When ordered In₀.₂₅Al₀.₇₅N in P3m1, no. 156 (at 8 gigapascals) is calculated with HSE06, the computed lowest direct band-gap energy E_dir is 2.658 eV.
When In₄YB₃N₈ in P3m1, no. 156 is calculated with HSE06, the computed lowest direct band-gap energy E_dir is 1.147 eV.
When half-Heusler ScPtSb in F-43m, no. 216 is calculated with GW (G0W0 from PBEsol), the computed lowest direct band-gap energy E_dir is 1.099 eV.
When La₃YO₆ in R-3, no. 148 is calculated with LDA, the computed lowest direct band-gap energy E_dir is 3.791 eV.
When macedonite (PTO) is calculated with GW (G0W0 from PBE) (remark: doubtful: the step to a band edge, which was taken from another method's bands, may not hold here), the computed lowest direct band-gap energy E_dir is 3.936 eV.
We ran LDA on AgCuBr₂ in P3m1, no. 156 and found that its computed lowest direct band-gap energy E_dir is 0.324 eV.
When NaMnAs in P4/nmm (+2.4% biaxial strain in the (110) plane, other dimensions held) is calculated with LDA, the computed lowest direct band-gap energy E_dir is 0.441 eV.
We ran HSEsol on TaVO₅ in P2₁/m, no. 11 (-2% uniaxial deformation along [100]) and found that its computed lowest direct band-gap energy E_dir is 3.118 eV.
We ran PBE0 on Al₄Sb₃Bi in P-4m2, no. 115 and found that its computed lowest direct band-gap energy E_dir is 2.174 eV.
When HfZr3O8 in P4/mmm (at 5 GPa) is calculated with revPBE, the computed lowest direct band-gap energy E_dir is 3.461 eV.
We ran HSE06@PBE on a 2D sheet of SnSSe (both in-plane lattice constants changed by +1%) and found that its computed lowest direct band-gap energy E_dir is 1.729 eV.
We ran HSE06@PBE on In₄GaAlN₆ in Cm, no. 8 (-2% uniaxial deformation along [001]) and found that its computed lowest direct band-gap energy E_dir is 1.430 eV.
When Hf₂Zr₂SnS₁₀ in P-3m1, no. 164 (ε_biax = -0.75% in the (0001) plane) is calculated with r²SCAN+rVV10, the computed lowest direct band-gap energy E_dir is 1.811 eV.
Measurements on Ba2OTe (P4/nmm) find an optical gap of 2.93 eV (for light polarised perpendicular to c, at an unstated temperature, by optical absorption, on a thin flake of a single crystal). We ran PBEsol+D3 on Ba₂OTe in P3m1, no. 156 and found that its computed lowest direct band-gap energy E_dir is 1.093 eV.
When Ge₅Si in Imm2, no. 44 (ε_biax = +0.75% in the (001) plane) is calculated with HSE06@PBE, the computed lowest direct band-gap energy E_dir is 1.023 eV.
When Cd₂MgSeTe₂ in P3m1, no. 156 (ε_biax = +2% in the (0001) plane) is calculated with PBE, the computed lowest direct band-gap energy E_dir is 0.518 eV.
When ordered In₀.₄Sc₀.₆N in C2/m, no. 12 is calculated with WC, the computed lowest direct band-gap energy E_dir is 1.601 eV.
Measurements on TiO2 (anatase, I41/amd) find a smallest direct gap of 3.5 eV. We ran PBEsol+U on titanium dioxide in P3₂21, no. 154 and found that its computed lowest direct band-gap energy E_dir is 3.891 eV.
When ordered GeSe₀.₇₅Te₀.₂₅ in Pm, no. 6 is calculated with HSE06@PBE, the computed lowest direct band-gap energy E_dir is 1.005 eV.
We ran HSE06@PBE on GeSi₂ in Cm, no. 8 ((001)-plane biaxial strain: +1.5%, cell clamped out of plane) and found that its computed lowest direct band-gap energy E_dir is 1.166 eV.
Experimentally, SrO (Fm-3m) has a smallest direct gap of 5.79 eV (at X, at an unstated temperature, by optical measurements, on a single crystal). We ran B3LYP on rock-salt strontium oxide in Fm-3m, no. 225 (at 10 gigapascals) and found that its computed lowest direct band-gap energy E_dir is 5.296 eV.
As measured, AlSb (F-43m) has a smallest direct gap of 2.22 eV (300 K). We ran PBEsol on wurtzite aluminum antimonide and found that its computed lowest direct band-gap energy E_dir is 0.889 eV.
We ran PBE on Pb2F3Cl in R3m and found that its computed lowest direct band-gap energy E_dir is 4.052 eV.
We ran LDA on Fe4GeSi3 in R3 (remark: doubtful: the gap is so narrow that the bands may be crossed or inverted) and found that its computed lowest direct band-gap energy E_dir is 0.122 eV.